compound & symmetry & case & theory & remark & result & experiment \\
\hline
orthorhombic Ni$_5$GeO$_{10}$B$_2$(010) & Pnma & - & r2SCAN+U & - & ionisation energy 5.33 eV & - \\
tetragonal ordered HgGe$_{0.5}$Si$_{0.5}$P$_2$ & I-4 & - & r2SCAN+rVV10 & - & magnetic moment 0.00 μ_B/atom & - \\
tetragonal In$_4$Sb$_3$Se(110) & I-42m & - & r2SCAN+rVV10 & - & surface energy σ 0.51 J m-2 & - \\
rhombohedral CrInBa$_3$O$_6$ & R-3c & - & DFT-r2SCAN & - & elongation of the equilibrium crystal shape 1.12; equilibrium crystal shape (ECS) flatness 1; Wulff area ratio A$_{hkl}$/A$_{total}$ for the dominant form 43 %; weighted surface energy of the Wulff shape 0.968 J m-2; E$_f$ of a 5 nm nanoparticle -2.486 eV atom⁻¹; Wulff shape sphericity Ψ 0.95 & - \\
monoclinic Ba$_5$Ru$_2$O$_{11}$ & C2/c & - & DFT-r2SCAN & - & highest magnetic moment on any atom 1.42 μB; magnetization 0.00 T; lowest energy among non-FM spin configurations, referenced to FM -36 meV per magnetic atom & - \\
rhombohedral InScTe$_3$ & R3m & - & r2SCAN+rVV10 & - & mass per unit volume 5.46 g/cc; decomposition energy ΔE$_d$ (compound minus competing phases) 12 meV per atom; cohesive energy 3.79 eV atom⁻¹ & - \\
tetragonal MnEuSrO$_4$ & I4mm & - & DFT-r2SCAN & - & mass per unit volume 6.62 g/cc; decomposition energy ΔE$_d$ (compound minus competing phases) -9 meV per atom; cohesive energy 5.51 eV atom⁻¹; D(E$_F$) 0.76 per eV per atom & - \\
MnMoB2 (001) surface & Pmmn & non-spin-polarized & DFT-r2SCAN & - & surface energy σ 2.60 J m-2 & - \\
tetragonal In$_2$Ba$_3$O$_6$ & I4/mmm & - & DFT-HSE06 & - & calculated VBM–CBM gap 2.14 eV & band gap = 2.8 eV (tetragonal, powder) \\
In8As7P & F-43m & - & HSE06+D3 & - & magnetic moment 0.00 μ_B/atom & - \\
monoclinic Tm$_2$CaTe$_4$(110) & P2/m & - & r2SCAN+rVV10 & - & surface energy σ 0.61 J m-2 & - \\
cubic GeTe(210) & - & - & DFT-r2SCAN & perhaps lowered by a distortion & surface energy σ 0.23 J m-2 & - \\
trigonal Al$_2$Ni$_4$Ti$_3$ & P-3m1 & - & DFT-r2SCAN & - & elongation of the equilibrium crystal shape 1; equilibrium crystal shape (ECS) flatness 1.03; Wulff area ratio A$_{hkl}$/A$_{total}$ for the dominant form 25.2 %; weighted surface energy of the Wulff shape 2.13 J m-2; E$_f$ of a 5 nm nanoparticle -0.334 eV atom⁻¹; Wulff shape sphericity Ψ 0.95 & - \\
orthorhombic Zn$_2$RaO$_3$ & Immm & - & DFT-r2SCAN & - & ΔH$_f$ -1.95 eV atom⁻¹ & - \\
Ga2TeSe2 & I41md & start: r²SCAN & GW (G₀W₀@r2SCAN) & - & calculated VBM–CBM gap 2.99 eV & - \\
monoclinic Mo$_7$Nb$_8$MgO$_{32}$ & Cm & - & r2SCAN+U & - & V/N 11.9 Å³ per atom & - \\
cubic GaBeIr$_2$ & Fm-3m & Ni at an interstitial site & DFT-r2SCAN & - & change in total magnetization of the cell upon insertion of one Ni atom 0.89 μB & - \\
Zr5C3As2 & R-3m & - & DFT-PBEsol & - & bulk elastic modulus 183 GPa & - \\
CuNb3O8 & P21/c & - & r2SCANh & - & calculated VBM–CBM gap 1.54 eV & band gap = 1.27 eV (powder, optical absorption edge) \\
tetragonal NiSb$_2$O$_4$(210) & P4$_2$/mbc & - & DFT-r2SCAN & - & surface energy σ 0.50 J m-2 & - \\
triclinic Hg$_{19}$As$_{10}$Br$_{18}$ & P-1 & neutral Br vacancy defect & r2SCAN+rVV10 & - & change in net magnetic moment per vacancy 0.00 μB & - \\
ErTa3O9 & P21/m & - & DFT-HSE06 & 4f levels left out & calculated VBM–CBM gap 4.97 eV & - \\
BaCu2O2 & I41/amd & - & HSE06 with spin-orbit coupling where it matters, over all directions & - & effective mass of electrons 0.38 m_e & - \\
two-layer pseudowollastonite (CaSiO3) & C2/c & (10-1) surface & r2SCAN+rVV10 & - & depth of the conduction band minimum below the vacuum level in semilocal DFT 2.40 eV; semi-local DFT ionization potential (IP) 7.78 eV & - \\
triclinic Cs$_8$PbMg$_3$(SeO$_4$)$_8$·24H$_2$O & P-1 & - & DFT-HSE06 & - & calculated VBM–CBM gap 5.52 eV & - \\
FeAl35As36 & P-3m1 & no spin & DFT-r2SCAN & - & ΔH$_f$ -0.29 eV atom⁻¹ & - \\
Mg(SH)I & P63mc & - & r2SCAN+rVV10 & - & calculated VBM–CBM gap 3.83 eV & - \\
orthorhombic Ni$_2$CoTi(100) & Amm2 & - & RPBE & - & E$_{ads}$(H) from RPBE -0.66 eV; E$_{ads}$(S) from RPBE -2.30 eV; difference in energy of adsorption (H minus S) at the GGA-RPBE level 1.63 eV & - \\
triclinic Mo$_6$Y$_{35}$LuO$_{72}$ & P1 & - & DFT-r2SCAN & - & ΔH$_f$ -3.56 eV atom⁻¹ & - \\
monoclinic InYS$_3$ & P2$_1$/m & - & HSE06+D3 & - & calculated smallest direct gap 3.04 eV; calculated band gap in the presence of spin-orbit coupling 3.03 eV; mass per unit volume 3.80 g/cc; decomposition energy ΔE$_d$ (compound minus competing phases) 121 meV per atom & - \\
orthorhombic Ag$_3$PS$_4$ & Pmn2$_1$ & - & an optimally tuned hybrid (PBE-based) & - & tuned short-range exact-exchange mixing parameter 28.2 %; mean-square spread of the Wannier orbital chosen for optimal tuning 3.33 Å² & - \\
tetragonal V$_2$ZrCaO$_8$ & I-4m2 & - & DFT-r2SCAN & - & V/N 12.6 Å³ per atom & - \\